DFT results

crystal	symmetry	system	functional	remark	result	lab value
ScAgSiSn	Pmmm	-	PET-OMat-S (machine-learned potential)	-	ΔEf -0.3 eV atom⁻¹	-
C7Ge4Si	P3m1	-	DFT (PBEsol)	-	lowest optical-branch frequency at the BZ center (negative for an imaginary mode) 45.74 1/cm	-
ScCu3AuSn	R3m	-	LDA (VWN)	-	N(E) within ~0.4 eV of EF 0.535 states/eV per atom	-
2H-WTe2	-	under biaxial strain of +0.8% in the (0001) plane	CAM-B3LYP	-	computed VBM–CBM gap 3.5 eV	WTe2 (1T', 6-layer polytype): band gap = 0.06 eV (quantum spin Hall monolayer on bilayer graphene/6H-SiC, ARPES)
half-Heusler NbIrSn	-	-	DD-r2SCANH	-	computed VBM–CBM gap 1.1 eV	-
Zn2Sn2AsBiSb2	C2	-	HSE12s	-	cell volume per atom 31 Å3/atom	-
MgCdZnTe3	Imm2	-	AM05	-	cell volume per atom 32 Å3/atom	-
Mg2SiGeP3Bi	P1	-	DFT-LDA	doubtful: it includes the strain energy of another functional's geometry	ΔEf -0.2 eV atom⁻¹	-
Al7As4Sb3	R3m	-	r2SCAN meta-GGA	-	ΔEf -0.4 eV atom⁻¹	-
PtAlF6	C2/m	fixed PtInF6 cell	r2SCAN+rVV10	without LO-TO splitting	highest phonon wavenumber at q = 0 (without LO–TO splitting) 656 1/cm	-
Ti4Cu	I4/mmm	-	DFT (PBEsol)	-	cell volume per atom 16 Å3/atom	-
TaNiGa	F-43m	+2% biaxial strain in the (001) plane, other dimensions held	B1WC	-	computed VBM–CBM gap 0.7 eV	-
ordered YOBr0.5I0.5	P4mm	+2.25% shear, axes [110] and [001]	HSE06+D3	-	average nearest-neighbor distance 2.564 angstrom; shortest O–X distance (X in the first shell) 2.222 angstrom; largest O–ligand distance in the first coordination shell 2.225 angstrom	-
ScGaO3	R32	-	HSE06 hybrid DFT	-	CBM effective mass 0.44 m0	-
Ag3PS4	Pmn2_1	under biaxial strain of +1.5% in the (001) plane	HSE06 hybrid DFT	-	lowest optical-branch frequency at the BZ center (negative for an imaginary mode) 27.27 1/cm	-
GeSi7	Pmm2	-	PBEsol on HSE06 bands + spin-orbit coupling	doubtful	electron mobility averaged over all directions at 300 K 800.3 cm²/(V s); μe along the stress axis at 300 K 868.2 cm²/(V s); average electron mobility perpendicular to the stress at 300 K 766.4 cm²/(V s); directionally averaged hole mobility at 300 K 796.1 cm²/(V s); μp (∥ stress, 300 K) 789.8 cm²/(V s); mean hole mobility transverse to the applied stress at 300 K 799.2 cm²/(V s)	-
Mg4YSc3Ir2	Amm2	under biaxial strain of -0.75% in the (010) plane	r2SCAN meta-GGA	-	unit cell dimension a 4.461 angstrom; unit-cell parameter b 4.543 angstrom; density 5.460 g/cc; average nearest-neighbor distance 2.918 angstrom; shortest Sc–X distance (X in the first shell) 2.724 angstrom; largest Sc–ligand distance in the first coordination shell 2.818 angstrom	-
RbO2Cl	Cmcm	-	r2SCAN meta-GGA	without LO-TO splitting	highest phonon wavenumber at q = 0 (without LO–TO splitting) 829 1/cm	-
Ag2ZnSiS4	I-4	-	SevenNet-0 (machine-learned potential)	-	incompressibility 55 GPa	-
Fe5Al4Si	P4/mmm	-	optB88-vdW	-	ΔEf -0.4 eV atom⁻¹	-
V2Cr3	I4/mmm	+1% biaxial strain in (110), no Poisson relaxation	MACE-MPA-0 (machine-learned potential)	-	E_strain 4.134 meV/atom; mean biaxial stress (tension positive) 5.259 GPa	-
CsCuSe	Cmcm	-	DFT (PBEsol)	-	computed smallest valence-to-conduction band gap at the same k-point 1.541 eV	-
FeNiZn2	P4/mmm	-	r2SCAN meta-GGA	-	unit cell dimension a 2.615 angstrom; unit-cell edge length c 7.089 angstrom; density 8.404 g/cc; average nearest-neighbor distance 2.524 angstrom	-
body-centered cubic Rb	-	-	HSE06 hybrid DFT	-	computed VBM–CBM gap 0.0 eV	band gap = 0 eV (a metal, no gap)